At the HSE06 hybrid DFT level, CuInTe2 (space group I-42d) shows an atomic volume of 30.6 Å³/atom. Experiment gives it a volume of 29.33 Å³/atom (diffraction). According to r2SCAN+rVV10, Ag2BeSnTe4 (space group I-4) has an atomic volume of 29.8 Å³/atom. According to r2SCAN meta-GGA, ordered CdTe₀.₈S₀.₂ (space group #160) has an atomic volume of 33.1 Å³/atom. At the r2SCAN+rVV10 level, YGaTe₂ (space group #166) shows an atomic volume of 30.7 Å³/atom. According to r2SCAN+U, rutile chromium dioxide has an atomic volume of 9.5 Å³/atom. In the lab, it shows a volume of 9.50 Å³/atom (diffraction). According to r2SCAN+rVV10, BeZnSi₂P₄ (space group #82) has an atomic volume of 17.7 Å³/atom. At the r2SCAN+rVV10 level, Sr₃As₄ (space group #43) shows an atomic volume of 28.3 Å³/atom. In experiments on it, the volume is 28.30 Å³/atom (diffraction). According to r2SCAN meta-GGA, Pt₂ZrSn (space group #225) has an atomic volume of 18.3 Å³/atom. According to r2SCAN meta-GGA, MgZn₂(AsO₄)₂ (space group #14) has an atomic volume of 13.2 Å³/atom. According to r2SCAN+rVV10, AgAlTeS (space group #9) has an atomic volume of 25.2 Å³/atom. According to r2SCAN+D4, β-GeSe2 (space group P21/c) has an atomic volume of 29.9 Å³/atom. According to r2SCAN meta-GGA, Ca₄Cu₃Mn₂O₄S₄ (space group #72) has an atomic volume of 14.9 Å³/atom. At the HSE06 hybrid DFT level, Zn₂InSbN₄ (space group #31) shows an atomic volume of 13.5 Å³/atom. According to r2SCAN meta-GGA, Cu3PSe4 (space group Pmn21) has an atomic volume of 20.4 Å³/atom. As measured, it has a volume of 20.39 Å³/atom (diffraction). At the r2SCAN meta-GGA level, tetragonal thallium indium ditelluride (space group #140) shows an atomic volume of 34.1 Å³/atom. In experiments on it, the volume is 32.38 Å³/atom (diffraction). At the r2SCAN+rVV10 level, SrZnOSe (space group P63mc) shows an atomic volume of 20.4 Å³/atom. According to r2SCAN+rVV10, In₅Sb₃S₃ (space group #25) has an atomic volume of 32.4 Å³/atom. According to r2SCAN meta-GGA, K2Mg2O3 (space group P21/c) has an atomic volume of 15.0 Å³/atom. At the r2SCAN+U+rVV10 level, Ba2FeO3Br (space group P4/nmm) shows an atomic volume of 18.6 Å³/atom. At the DFT (PBEsol) level, Sc₂HfN₃ (space group #71) shows an atomic volume of 11.2 Å³/atom. According to DFT (PBEsol), Ta₂Cr₂C₃ (space group #12) has an atomic volume of 10.7 Å³/atom. According to r2SCAN meta-GGA, C14 Laves phase BaMg₂ has an atomic volume of 34.0 Å³/atom. In experiments on BaMg2 (P63/mmc), the volume is 34.16 Å³/atom (diffraction). According to r2SCAN+rVV10, MgPt₇ (space group #225) has an atomic volume of 15.0 Å³/atom. At the r2SCAN meta-GGA level, Mo₂O₃ (molybdenum(III) oxide) (space group #167) shows an atomic volume of 10.4 Å³/atom. According to r2SCAN+rVV10, Pm₆HgSe₄ (space group #63) has an atomic volume of 27.6 Å³/atom. According to r2SCAN meta-GGA, Ti4Ga2CN (space group P-3m1) has an atomic volume of 13.3 Å³/atom. At the HSE06 hybrid DFT level, YbCuW₂O₈ (space group #13) shows an atomic volume of 12.3 Å³/atom. In experiments on YbCuW2O8 (P2/c), the volume is 12.07 Å³/atom (diffraction). At the r2SCAN+rVV10 level, Ac3Al2Sn2 (space group Immm) shows an atomic volume of 31.6 Å³/atom. According to HSE06 hybrid DFT, AgTaWO₆ (space group #46) has an atomic volume of 15.5 Å³/atom. At the r2SCAN meta-GGA level, Ti₅InSb₂ (space group #140) shows an atomic volume of 18.6 Å³/atom. At the r2SCAN meta-GGA level, Mg2In7 (space group P-31m) shows an atomic volume of 24.9 Å³/atom. At the r2SCAN meta-GGA level, PrMg4Ga2 (space group Cmmm) shows an atomic volume of 22.4 Å³/atom.